C30H12O4 (P-1): calculated and measured properties

Volume. Calculations give 9.754 Å³/atom with HSE06+D3, 9.504 Å³/atom with rVV10, 9.354 Å³/atom with r2SCAN+rVV10 and 9.456 Å³/atom with r2SCAN+D3(BJ). Experiment gives 9.88 Å³/atom (298 K, diffraction).